Crystal, Space group, System, Functional, Remark, Result, measured
AlVO4 (aluminum vanadate), "I-4m2, #119", -, DFT (PBE), without LO-TO splitting, ω_max(Γ) 714 cm^-1, -
Cr5P4I4, "P3m1, #156", -, revPBE, -, DOS within ~0.4 eV of E_F 0.303 states/eV per atom; spin polarisation in the vicinity of the Fermi level 36.70 %; largest on-site spin moment 2.768 Bohr magnetons, -
B11 TiAg, P4/nmm, at 1.5 GPa, DFT (PBEsol), -, lattice parameter along the a axis 2.860 Å; c-axis lattice parameter 8.009 Å; crystallographic density D_x 7.893 g/cm^3; average distance from each atom to its closest neighbor 2.809 Å; d_min(Ti–first shell) 2.757 Å; longest Ti bond length in the first coordination shell 2.881 Å, TiAg (P4/nmm) at ambient pressure: a = 2.903 Å
YScN2, C2/m, +0.8% uniaxial strain along [100], DFT (PBEsol), -, cell volume per atom 12.8 Å³ per atom, -
ordered Ge0.5Si0.5C, "P63mc, #186", -, GLLB-SC, -, m_e* 0.37 m_e, -
WC2, "P6222, #180", -, DFT (PBE), without LO-TO splitting, ω_max(Γ) 692 cm^-1, -
Li3Ag3PAs, P3m1, -, MACE-MPA-0 (machine-learned potential), -, lowest q = 0 optical phonon frequency ν_opt (minus sign if imaginary) 45.50 cm^-1, -
Ga3NAs2, "P3m1, #156", -, PET-OMAD-S (machine-learned potential), -, single-crystal elastic constant C44 35.32 GPa, -
YErV2O8, I-4, -, TPSS, -, largest on-site spin moment 2.826 Bohr magnetons, -
1T-titanium ditelluride, -, P = 4 GPa, PBE+D3(BJ), -, basal-plane ρλ 14.06 10⁻¹⁶ Ω m², -
α-zirconium, -, -, optB88-vdW, -, cell volume per atom 23.1 Å³ per atom, volume = 23.28 Å³/atom (diffraction)
Sn2Ge5Si5, "P3m1, #156", uniaxial strain ε = +3% along [11-20], GFN1-xTB (tight binding), -, E(ε) − E(0) 4.876 meV per atom; uniaxial stress σ (positive in tension) 2.193 GPa, -